Computed values

Task: estimate the optB88-vdW result for Mn2Mo3O8 [P6_3mc, #186].
Answer: lattice constant a 5.824 Å and lattice constant c 10.167 Å
As measured, Mn2Mo3O8 (P63mc) has a = 5.795 Å (Zn2Mo3O8 type, hexagonal).

Task: estimate the r²SCAN+rVV10 result for BaAl4Se7 [Pc, #7].
Answer: lattice constant a 7.652 Å, lattice constant b 6.523 Å, lattice constant c 14.704 Å and cell angle β 121.17 degrees

Task: estimate the PBE0 result for Pb4Ga4GeS12 [P-421c].
Answer: lattice constant a 12.835 Å and lattice constant c 6.254 Å
In experiments on Pb4Ga4GeS12 (P-421c), a = 12.673, c = 6.128 Å (tetragonal).

Task: estimate the vdW-DF2 result for Ag8GeS6 [Pna21] (remark: it relaxed far from the starting structure).
Answer: lattice constant a 15.922 Å, lattice constant b 7.924 Å and lattice constant c 11.172 Å
When it is measured, a = 15.147, b = 7.469, c = 10.584 Å (powder X-ray diffraction, on the paper's own axes).

Task: estimate the vdW-DF2 result for GaSb.
Answer: lattice constant a 6.424 Å
When it is measured, a = 6.09 Å (single crystal, 300 K).

Q: What does HSEsol give for CaMgSi [Pnma, #62]?
A: The lattice constant a is 7.415 Å, the lattice constant b is 4.401 Å and the lattice constant c is 8.227 Å.
In the lab, CaMgSi (Pnma) shows a = 7.475, b = 4.427, c = 8.315 Å (296 K, diffraction, on the paper's own axes).

Task: estimate the r²SCAN+rVV10 result for K2Sn2S5 [C2/c, #15].
Answer: lattice constant a 11.040 Å, lattice constant b 7.705 Å, lattice constant c 11.628 Å and cell angle β 108.19 degrees

Task: estimate the optB86b-vdW result for ScRh3 [Pm-3m].
Answer: lattice constant a 3.896 Å
Experimentally, it has a = 3.898 Å (ordered Cu3Au type).

Task: estimate the r²SCAN0 result for Nd3Ni13B2 [P6/mmm, #191].
Answer: lattice constant a 5.106 Å and lattice constant c 10.717 Å
When it is measured, a = 5.026, c = 10.959 Å (298 K).

Q: What does HSEsol give for 1T-PtS2?
A: The lattice constant a is 3.511 Å and the lattice constant c is 5.551 Å.
Experimentally, it has a = 3.542, c = 5.043 Å (CdI2 type, single crystal).

Task: estimate the revTPSS result for Ruddlesden–Popper Sr3Ti2O7.
Answer: lattice constant a 3.911 Å and lattice constant c 20.369 Å
When it is measured, a = 3.9, c = 20.38 Å (Sr3Ti2O7 type).

Task: estimate the DFT (PBE) result for ferroelectric LiNbO3.
Answer: lattice constant a 5.190 Å and lattice constant c 14.015 Å
In experiments on it, a = 5.147, c = 13.862 Å (hexagonal).

Task: estimate the SCAN result for ThCr2Si2-type BaPd2As2.
Answer: lattice constant a 4.405 Å and lattice constant c 11.376 Å
Experiment gives it a = 4.486, c = 10.315 Å (high-temperature form, ThCr2Si2 type).

Q: What does DFT (PBE) give for ZnSeO3 [Pbca, #61]?
A: The lattice constant a is 6.391 Å, the lattice constant b is 11.987 Å and the lattice constant c is 7.548 Å.
Experiment gives it a = 6.225, b = 11.976, c = 7.188 Å (diffraction, on the paper's own axes).

Q: What does optB86b-vdW give for C14 ScOs2?
A: The lattice constant a is 5.192 Å and the lattice constant c is 8.484 Å.
Experiment gives it a = 5.179, c = 8.484 Å (C14).

Task: estimate the vdW-DF2 result for Fe2P-type Pt2Ge.
Answer: lattice constant a 7.084 Å and lattice constant c 3.730 Å
Experiment gives Pt2Ge (P-62m) a = 6.683, c = 3.527 Å (Fe2P type).